First-principles data

compound  space group  case  method  remark  result  expt.
SmCoC<sub>2</sub>  Amm2  -  r²SCAN  -  density ρ 7.72 g/cm3; decomposition energy (negative if stable) 16 meV per atom; density of states at the Fermi energy 0.33 per eV per atom  -
Ti<sub>3</sub>Ge  I-4  -  GGA-PBEsol  -  net magnetic moment μ 0.0 Bohr magnetons per atom  -
calcite-type indium(III) borate(10-14) surface  -  against: CdTe  HSE06, with the vacuum from r²SCAN+rVV10  -  ionisation potential at the HSE06 level 8.46 eV; depth of the HSE06 conduction band minimum below the vacuum level 3.78 eV  -
NdThP3Se  P21/m  -  GGA-PBEsol  -  density ρ 6.84 g/cm3; density of states at the Fermi energy 0.12 per eV per atom  -
CeSbNSe2  P4/nmm  -  r²SCAN+rVV10  -  density ρ 6.29 g/cm3; decomposition energy (negative if stable) 59 meV per atom; cohesive energy of the solid 4.58 eV/atom; density of states at the Fermi energy 0.01 per eV per atom  -
NV⁻ in 3C-SiC at (+0.3, +0.3, +2)% strain  -  -  ΔSCF r²SCAN  -  zero-phonon transition energy 1.030 eV  -
Pr<sub>2</sub>Rh<sub>3</sub>Ge  R-3m  -  r²SCAN  -  formation energy from the elements -0.8 eV/atom  -
SrSn  Cmcm  -  GGA-PBE  -  density ρ 4.85 g/cm3; decomposition energy (negative if stable) -72 meV per atom; cohesive energy of the solid 3.07 eV/atom; density of states at the Fermi energy 0.47 per eV per atom  density 5.02 g/cm³ (CrB type, X-ray diffraction)
WS<sub>2</sub> doped to 10^20.7 cm⁻³ with niobium and grown at 1100 °C with the anion chemical potential a fraction 0.8 of the way from the anion-poor to the anion-rich limit  -  -  Ours   (r²SCAN)  an upper limit  log10 of the compensating charge concentration in cm⁻³ 12  -
BaPbSnF6  P4/nmm  element: F, temperature: 800, vacancies: 0  PET-MAD corrected by r²SCAN+rVV10, by classical dynamics  -  base-10 logarithm of the fluorine tracer diffusion coefficient (or its upper limit) in the pristine crystal at 800 K from molecular dynamics using a DFT-corrected interatomic potential -5.77 cm²/s; log₁₀ σ_F (ionic, 800 K, perfect crystal, value or upper limit) -0.55 log₁₀ of S/cm; Arrhenius activation energy of fluorine diffusivity in the pristine bulk crystal from MD simulations using a DFT-corrected machine-learning potential 0.61 eV  -
dimerized surface with H–Si–O–Si(O)(O)–OCH<sub>3</sub> units, strained by +2 percent  -  -  VASP (PBE, initial state)  -  ΔE<sub>B</sub>(O 1s) -0.26 eV; Si 2p binding energy shift of the left atom 0.50 eV; Si(2p) core-electron binding energy shift at the right atom 1.57 eV  -
delafossite CuAlO2  R-3m  -  r²SCAN  -  high-frequency dielectric constant ε<sub>∞</sub> (r2SCAN) 5.23  electronic permittivity 5.1 (single crystal, in the basal plane, fit to refractive-index dispersion from interference fringes)
ThIrGe<sub>3</sub>(001) surface  Cmmm  -  r²SCAN+rVV10  -  work function φ 3.1 eV  -
N- and O-doped GaSe (N_N = 10^16.6 cm⁻³, N_O = 10^16 cm⁻³, T<sub>growth</sub> = 900 °C, anion share = 1)  -  -  Ours   (r²SCAN)  -  log₁₀(p/cm⁻³) 15.75; log10 of the compensating charge concentration in cm⁻³ 14; μ − μ<sub>sat</sub> 0.343 eV  -
cubic Laves phase LaRh<sub>2</sub>  -  -  GGA-PBE  -  density ρ 10.04 g/cm3; decomposition energy (negative if stable) -100 meV per atom; cohesive energy of the solid 5.91 eV/atom; density of states at the Fermi energy 0.45 per eV per atom  -
Hf3N4  C2/m  -  r²SCAN, from the elastic constants  -  polycrystalline longitudinal sound velocity 5.97 km s⁻¹; transverse elastic wave velocity v<sub>t</sub> of the polycrystalline material 3.49 km s⁻¹; Debye temperature (T<sub>D</sub>) derived from the elastic tensor 485 K  -
LiNiGa2  Fm-3m  -  r²SCAN+rVV10  -  volume per atom 12 A^3/atom  -
Hf<sub>3</sub>Ru<sub>2</sub>Au<sub>4</sub>(001) surface  I4/mmm  -  r²SCAN  -  surface energy per unit area 1.1 J m⁻²  -
CaNi<sub>4</sub>Ge<sub>2</sub>  P4<sub>2</sub>/mnm  -  r²SCAN  -  net magnetic moment μ 0.0 Bohr magnetons per atom  -
fourfold-coordinated vacancy adjacent to two Ti dopants in ZrO<sub>2</sub> at Δμ(O) = −2.45 eV  -  -  HSE  Fermi level 2 eV below the conduction edge  formation energy of the defect 2.99 eV  -
LuTeI  Pmmn  -  r²SCAN+rVV10  -  net magnetic moment μ 0.0 Bohr magnetons per atom  -
gallium-doped silicon with a dopant concentration of 10^19.9 cm⁻³, grown at 960 °C under a hydrogen partial pressure of 10^−3.5 bar and subsequently annealed at 400 °C  -  -  Ours   (r²SCAN)  in holes, at the solubility limit  base-10 logarithm of the doping limit per cm³ 20.19  -
rock-salt ZrS  Fm-3m  -  r²SCAN  -  net magnetic moment μ 0.0 Bohr magnetons per atom  -
Pb<sub>2</sub>Ti<sub>7</sub>SnO<sub>20</sub>  Cmm2  -  r²SCAN+rVV10  -  density ρ 5.89 g/cm3; decomposition energy (negative if stable) 34 meV per atom; cohesive energy of the solid 6.10 eV/atom  -